With r2SCAN, we obtain for orthorhombic BaCu2Ga5 (space group No. 71) a calculated band gap of 0.00 eV.
Calculations on the (001) surface of monoclinic strontium zirconate (space group No. 15) (11.1 Å slab) with r2SCAN yield a calculated band gap of 3.92 eV.
Calculations on hexagonal Fe3Pt (space group No. 194) with HSE06 yield a calculated band gap of 0.00 eV.
With HISS, we obtain for the (100) surface of orthorhombic red lead (space group No. 55) (10.2 Å slab) a calculated band gap of 2.79 eV. As measured, bulk Pb3O4 (P42/mbc) has a band gap of 2.1 eV (powder, optical).